## tetragonal indium gallium aluminum phosphide InGaAl2P4 (P-4m2, No. 115), superlattice period 2 + 2
DFT (PBE) results
cell volume per atom: 22.1 A^3/atom

## SrTiO3 (P4mm)
DFT (PBEsol) results
remark: doubtful
hole effective mass (harmonic mean over directions): 1.195 m_0

## trigonal CdSnNP (P3m1, No. 156)
PET-OMat-S (machine-learned potential) results
enthalpy of formation: 0.32 eV atom⁻¹

## rhombohedral Mg4S2TeSe (R3m, No. 160), superlattice period 1 + 1
DFT (PBEsol) results
cell volume per atom: 25.9 A^3/atom

## monoclinic SnMgSi2N4 (Cm, No. 8)
PET-OMAD-S (machine-learned potential) results
cell volume per atom: 12.0 A^3/atom

## Au2CuPdIn3Sn (Pmm2), 1 + 1 superlattice
r2SCAN+SOC results
calculated band gap E_g: 0.00 eV

## tetragonal Bi4O4TeS (P4/nmm, No. 129), superlattice period 2 + 2
SCAN results
D(E) averaged from about 0.4 eV below to about 0.4 eV above E_F: 0.046 states/eV per atom

## trigonal Cs2V2I3Br3 (P-3m1, No. 164), superlattice period 2 + 2
PET-OMat-S+D3(BJ) (machine-learned potential) results
remark: not the ground state
B_0: 16 GPa

## orthorhombic Co2NiPtGe2Si2 (Pmm2, No. 25), superlattice period 1 + 1
SCAN results
max. atomic spin moment m_s: 0.642 μB

## monoclinic Ni2Pd2SiGe3 (Pm, No. 6), superlattice period 1 + 1
WC results
D(E) averaged from about 0.4 eV below to about 0.4 eV above E_F: 0.323 states/eV per atom

## 2H-gallium phosphide
DFT (PBE) results
cell volume per atom: 20.8 A^3/atom
experiment: GaP (F-43m): volume 20.24 Å³/atom (diffraction)

## MnFeCo2Pt2Ni2 (Pmmm), 2 + 2 superlattice
PET-OMat-S (machine-learned potential) results
enthalpy of formation: -0.16 eV atom⁻¹

## AgCuNiIn (P4/mmm), 2 + 2 superlattice
MACE-MPA-0 (machine-learned potential) results
enthalpy of formation: 0.04 eV atom⁻¹

## triclinic In2AlGaP2As2 (P1, No. 1), superlattice period 2 + 2
DFT-LDA results
hole effective mass (harmonic mean over directions): 0.130 m_0

## rhombohedral KNaLi2Cl2I2 (R3m, No. 160), superlattice period 1 + 1
DFT (PBE) results
cell volume per atom: 27.7 A^3/atom

## YAl2SiGe (P3m1), 1 + 1 superlattice
PET-OMat-S (machine-learned potential) results
Debye characteristic temperature from elastic data: 387.5 K

## monoclinic Ga4PAsBi2 (Cm, No. 8)
DFT (r2SCAN) results
cell volume per atom: 26.5 A^3/atom

## tetragonal ordered Cd0.5Mg0.5O (P-4m2, No. 115)
MACE-MPA-0 (machine-learned potential) results
elastic constant C44: 42.84 GPa
ω_max(Γ) of the simulation cell: 480.0 cm^-1
ν_VRH: 0.358
longitudinal sound velocity v_l (polycrystalline): 5.312 km s⁻¹
speed of sound (shear waves, polycrystal): 2.500 km s⁻¹
Debye characteristic temperature from elastic data: 343.8 K

## half-Heusler lanthanum platinum bismuthide (F-43m, No. 216)
DFT (PBE) results
calculated band gap E_g: 0.00 eV

## trigonal TaNbSi2C4 (P3m1, No. 156), superlattice period 1 + 1
PET-OMAD-S (machine-learned potential) results
enthalpy of formation: 0.09 eV atom⁻¹

## hexagonal NbSiC2 (P63mc, No. 186)
DFT (PBEsol) results
cell volume per atom: 12.2 A^3/atom

## monoclinic Al4P2AsSb (Cm, No. 8)
GFN1-xTB (tight binding) results
cell volume per atom: 22.2 A^3/atom

## orthorhombic FeSeS (P21212, No. 18), superlattice period 2 + 2
DFT (PBE) results
B_0: 126 GPa

## orthorhombic CsSnClIBr (Pmmm, No. 47), superlattice period 1 + 1
DFT (r2SCAN) results
calculated band gap E_g: 1.61 eV